We ran r2SCAN+D3(BJ) on Ga3InAs4 (Cm, monoclinic) and found that its calculated minimum direct energy gap is 0.192 eV. Measurements on In0.25Ga0.75As (alloy, F-43m) find a band gap of 1.18 eV (film, strained on GaAs, optical measurement).
We ran HSE06@PBE on Zn3Se2Te (P63mc) and found that its calculated minimum direct energy gap is 1.385 eV.
We ran GW (G0W0 from PBE) on cubic BaZrO3 (Pm-3m) and found that its calculated minimum direct energy gap is 4.847 eV. Experimentally, BaZrO3 (Pm-3m) has a smallest direct gap of 5.3 eV (cubic perovskite, Gamma-Gamma).
When LaAgO2 (P63/mmc, hexagonal) (at 20 GPa) is calculated with LDA, the calculated minimum direct energy gap is 2.758 eV.
We ran PBE0@PBE on Sr2MgWO6 (I4/m) and found that its calculated minimum direct energy gap is 5.456 eV. In the lab, it shows an optical gap of 3.6 eV (onset of absorption, approximate).
When PbS (Fm-3m, cubic) (on the lattice of PbSe) is calculated with LDA, the calculated minimum direct energy gap is 0.312 eV. In experiments on unstrained PbS (rocksalt, Fm-3m), the smallest direct gap is 0.41 eV (300 K, direct).
When Sc2YInO6 (R3, rhombohedral) (+1% biaxial strain in the (0001) plane) is calculated with PBEsol, the calculated minimum direct energy gap is 3.486 eV.
We ran HSE06 on zinc-blende CdTe (F-43m) and found that its calculated minimum direct energy gap is 1.376 eV. When it is measured, the band gap is 1.45 eV (298 K).
When HfZrGe2O8 (P2, monoclinic) is calculated with HSE06@PBE, the calculated minimum direct energy gap is 4.874 eV.
When rutile HfO2 is calculated with PBEsol, the calculated minimum direct energy gap is 3.811 eV. As measured, HfO2 (monoclinic, P21/c) has a smallest direct gap of 5.61 eV (powder, 300 K, diffuse reflectance).
We ran rSCAN on HfZrO4 (R-3m) and found that its calculated minimum direct energy gap is 4.220 eV.
When Y2ScAlO6 (P4/mmm, tetragonal) is calculated with HSE06, the calculated minimum direct energy gap is 4.058 eV.
When LiOH (P4/nmm, tetragonal) (-1% biaxial strain in the (001) plane) is calculated with GW (G0W0 from PBE), the calculated minimum direct energy gap is 7.541 eV.
We ran HSE03 on Sc3GaAlN5 (Cm, monoclinic) and found that its calculated minimum direct energy gap is 2.362 eV.
We ran HSE06 on SrPbLa4O8 (Amm2, orthorhombic) and found that its calculated minimum direct energy gap is 4.511 eV.
When 4H-Si is calculated with B3LYP, the calculated minimum direct energy gap is 2.492 eV. Experimentally, Si (Fd-3m) has a smallest direct gap of 3.4 eV (298 K, at Γ).
When CdSn2SSe2 (P3m1) (on the lattice of PbSn2SSe2) is calculated with r2SCAN+rVV10, the calculated minimum direct energy gap is 0.615 eV.
When zinc-blende AlAs (F-43m, cubic) (-2% biaxial strain in the (001) plane) is calculated with GW (G0W0 from LDA), the calculated minimum direct energy gap is 2.417 eV. As measured, unstrained AlAs (zincblende, F-43m) has a smallest direct gap of 3.0 eV.
We ran PBEsol on Pb2ZrTiO6 (P4mm, tetragonal) and found that its calculated minimum direct energy gap is 2.828 eV.
When GeSi2O6 (C222, orthorhombic) (at 9 GPa) is calculated with HSE06, the calculated minimum direct energy gap is 6.787 eV.
We ran PBEsol on AlBiO4 (I-4, tetragonal) and found that its calculated minimum direct energy gap is 1.991 eV.
We ran r2SCAN+D4 on GaSe (P63/mmc, hexagonal) (on the lattice of GaS) and found that its calculated minimum direct energy gap is 2.111 eV. In the lab, unstrained GaSe (P63/mmc) shows a smallest direct gap of 1.97 eV (powder, diffuse reflectance).
When Hf2N2O (I4/mmm) is calculated with PBE+U, the calculated minimum direct energy gap is 2.171 eV.
We ran GLLB-SC on Ti4PdPt3Ge4 (P-43m, cubic) and found that its calculated minimum direct energy gap is 1.239 eV.